First-principles data

Ti2InN in R-3m, #166 was studied in DFT-HSE06 (remark: without LO-TO splitting), where its top zone-centre optical mode equals 591 cm⁻¹. Nb3WS8 in C2/m, #12 was studied in DFT (LDA), where its mean density of states in a window of roughly ±0.4 eV centred on EF equals 0.481 states/eV per atom. Within DFT-PBEsol, Na2CdF6 in Fm-3m, #225 (remark: doubtful: a missing or small moment may come from starting with too little spin, or none) is found to have a mean density of states in a window of roughly ±0.2 eV centred on EF of 0.772 states/eV per atom. rock-salt SrO in Fm-3m (+1.6% biaxial strain in the (001) plane) was studied in DFT (LDA), where its average volume per atom equals 16.6 Å^3/atom. Experiment gives unstrained SrO (Fm-3m) a volume of 17.18 Å³/atom (diffraction).